| crystal | symmetry | functional | E_f [eV atom⁻¹] | expt. |
|---|---|---|---|---|
| C14H20MnN2O14 | No. 2 | r2SCAN+U+rVV10 | -0.62 | - |
| Li2C2O4 | P21/c | r2SCAN | -1.72 | formation enthalpy = -1375 kJ/mol (powder, 298.15 K, solution calorimetry) |
| TiTaB4 | No. 119 | r2SCAN | -0.92 | - |
| Zr12Zn3In | P4/mmm | r2SCAN | -0.17 | - |
| KCuZrS3 | No. 63 | r2SCAN | -1.49 | - |
| SrRhZn2 | No. 63 | r2SCAN | -0.41 | - |
| NaLaScNbO6 | No. 12 | r2SCAN | -3.31 | - |
| K4Rh3IrO8 | No. 166 | r2SCAN | -1.24 | - |